Simulation summary

We ran PET-MAD-S 1.6+D3(BJ) (machine-learned potential) on C20H8S2 [P21/c] (remark: doubtful: it relaxed to a cell whose proportions differ from the given one's by over 8%) and found that its volume is 11 Å³ per atom. When C20H8S2 (P21/c) is measured, the volume is 10.75 Å³/atom (173 K, diffraction). We ran GGA-PBEsol on BaCd3O4 [Cmmm] and found that its volume is 18 Å³ per atom. We ran EAM (force field) on Cu5Pt3 [Cmmm] and found that its volume is 12 Å³ per atom. We ran PET-OMAD-S (machine-learned potential) on Cu2O5Sr2 [Pbam] (-1% uniaxial strain along [001]) and found that its volume is 12 Å³ per atom. When Fe2Pd8Pt [C2/m] is calculated with EAM (force field), the volume is 14 Å³ per atom. When Se3Sn2Te3Ti [P3m1] is calculated with rev-vdW-DF2, the volume is 27 Å³ per atom. When MAX-phase CGaTa2 is calculated with GGA-PBEsol, the volume is 14 Å³ per atom. When CrHfNi6 [Pmm2] is calculated with PET-OMat-S (machine-learned potential), the volume is 12 Å³ per atom. We ran r2SCAN+D3(BJ) on As2BiTe3 [P-3m1] and found that its volume is 29 Å³ per atom. We ran GGA-PBEsol on BaYb2NiO5 [Immm] (remark: doubtful) and found that its volume is 13 Å³ per atom. Experimentally, it has a volume of 13.11 Å³/atom (diffraction). We ran BEEF-vdW on Cu2HgS2SeSnTe [Cm] and found that its volume is 26 Å³ per atom. When ordered KPt2Se0.5S2.5 [Cm] is calculated with HSE06 hybrid DFT, the volume is 24 Å³ per atom. When Ag2InBi3 [Amm2] (+1.5% biaxial strain in the (001) plane) is calculated with PET-OMat-S (machine-learned potential) (remark: doubtful: it relaxed to a cell whose proportions differ from the given one's by over 8%), the volume is 28 Å³ per atom. When monoclinic FeNbO4 [P2/c] (-1% biaxial strain in the (001) plane) is calculated with GGA-PBEsol, the volume is 11 Å³ per atom. In experiments on unstrained FeNbO4 (P2/c), the volume is 10.82 Å³/atom (diffraction). When Al3Ir [P63/mmc] is calculated with PET-MAD-S 1.6 (machine-learned potential), the volume is 15 Å³ per atom. When Ba2Nb5O9 [P4/mmm] is calculated with PET-OMat-S (machine-learned potential), the volume is 14 Å³ per atom. When it is measured, the volume is 13.29 Å³/atom (diffraction).